Benchmark for NaBaAlF6 (Pna21)

Volume. Calculations give 13.82 Å³/atom with r²SCAN. Measurements give 13.93 Å³/atom (diffraction).